First-principles data

## Co2Pt2Cu3 in No. 12
DFT-HSE06 results
average DOS within approximately ±0.2 eV of the Fermi level: 0.306 states/eV per atom
spin polarization ratio near the Fermi energy: -25.42 %
maximum atom-resolved spin moment: 2.335 μB

## Y3Ni4Pb4 in No. 71, lattice parameters set to Y3Ni4Ge4 values
DFT-r2SCAN results
average nearest-neighbour interatomic distance: 2.579 Å
first-shell ⟨d⟩ at the Pb site: 2.694 Å

## C2H6O2S in No. 63
LAK results
harmonic mean of the directional hole effective masses: 2.066 mₑ

## Lu2Cu2SrPbS6 in Amm2, +1.5% uniaxial strain along [100], other dimensions held
DFT-HSE06 results
remark: doubtful
conduction-band effective mass: 0.62 mₑ

## V2Au in C2/m
DFT-HSE06 results
heat of formation: -0.05 eV atom⁻¹

## YLuCr2O8 in No. 119, treated as non-magnetic
DFT-PBEsol results
volume: 12.7 Å3/atom

## CdPtSn in No. 216
SCAN+rVV10 results
average DOS within approximately ±0.2 eV of the Fermi level: 0.376 states/eV per atom
⟨vF⟩: 11.11 10⁵ m/s

## Cs2NbI6 in Fm-3m, -1.2% biaxial strain in the (110) plane
DFT-r2SCAN results
crystallographic density Dx: 4.772 g/cm^3
average nearest-neighbour interatomic distance: 3.087 Å
shortest Cs–neighbor distance in the first coordination shell: 4.072 Å
d_max from Cs to its first coordination shell: 4.158 Å
(110) out-of-plane strain: 0.895 %

## CaCuO2 in No. 65, (010)-plane biaxial strain: -1.5%
MACE-MPA-0 (machine-learned potential) results
volume: 11.8 Å3/atom

## CrAsSe4 in C2/m, spins parallel
HSEsol results
theoretical bandgap energy: 0.00 eV

## PtCd4 in No. 68, lattice parameters set to PtSn4 values
DFT-PBEsol results
average DOS within approximately ±0.2 eV of the Fermi level: 0.399 states/eV per atom

## CH6N3O4Re in P-1
DD-RSH-CAM+SOC results
theoretical direct band gap: 6.922 eV
median optical excitation energy: 12.06 eV

## GaSbSe in No. 8, at p = 1 GPa
r2SCAN+rVV10 results
conduction-band effective mass: 0.55 mₑ

## BaEu2Cu6Al3 in No. 12, (010) in-plane biaxial strain of +3.6%, no out-of-plane cell relaxation
TM results
total magnetic moment per atom: 1.18 μB/atom

## ScMoFe in No. 74
SevenNet-0 (machine-learned potential) results
remark: without LO-TO splitting
maximum zone-center phonon frequency (no LO-TO splitting): 270 1/cm

## Ag3Cu3Sn2 in No. 160, at p = 6 GPa
DFT-PBEsol results
volume: 15.4 Å3/atom

## Co4Pd4PtNi4 in I4/m
EAM (force field) results
volume: 12.6 Å3/atom

## ZrIr3Ga2 in No. 123, at p = 5 GPa
DFT-PBEsol results
volume: 14.6 Å3/atom

## Ti2RuNiBi2 in No. 122
r2SCAN+SOC results
volume: 19.3 Å3/atom

## Ni2CuSn in No. 225, +3% [110]/[001] shear strain
DFT-PBEsol results
average DOS within approximately ±0.2 eV of the Fermi level: 0.538 states/eV per atom
⟨vF⟩: 6.184 10⁵ m/s
energy difference ΔE with respect to the unstrained lattice: 3.551 meV atom⁻¹
tangential stress: 2.980 GPa

## MgAg2GeS4 in I-42m
DFT-PBEsol results
conduction-band effective mass: 0.16 mₑ

## WVS4 in No. 8
r2SCAN+D3(BJ) results
heat of formation: -1.01 eV atom⁻¹

## Ga2Se2Te in I41md
DFT-r2SCAN results
conduction-band effective mass: 0.40 mₑ

## USiS in No. 129, (001)-plane biaxial strain: +0.8%
PET-OMat-S (machine-learned potential) results
volume: 19.0 Å3/atom
experimental value: unstrained USiS (P4/nmm): volume = 19.59 Å³/atom (diffraction)

## Zr3RhFe2Al3 in No. 189
DFT-r2SCAN results
elastic constant C33: 180.3 GPa
elastic constant C44: 87.36 GPa
νH: 0.332
polycrystalline P-wave velocity: 5.947 km/s
polycrystalline transverse sound velocity: 2.984 km/s
Debye characteristic temperature from elastic data: 394.4 K

## Ba2GaO3Br in P4/nmm, at 9 GPa
revPBE0 results
theoretical bandgap energy: 4.61 eV

## Na2MgGeS4 in No. 121
BLYP+D3 results
harmonic mean of the directional hole effective masses: 1.135 mₑ
shear modulus (VRH average): 12.60 GPa
Young's modulus E in the Hill approximation: 33.43 GPa
elastic constant C11: 44.13 GPa
elastic constant C12: 31.64 GPa

## Mg2Zn2TeS3 in No. 8
DFT-r2SCAN results
heat of formation: -1.17 eV atom⁻¹

## Ca2MgO3 in No. 164
DFT-PBEsol results
theoretical bandgap energy: 3.92 eV

## Mg2ZnHgSe4 in Cm, -1% uniaxial strain along [100]
vdW-DF results
theoretical direct band gap: 1.343 eV

## BaCuSO in No. 47
MACE-MPA-0 (machine-learned potential) results
heat of formation: -1.20 eV atom⁻¹

## Na4SrTe2F2 in P4/mmm, at 2 GPa
r2SCAN+D3(BJ) results
volume: 25.6 Å3/atom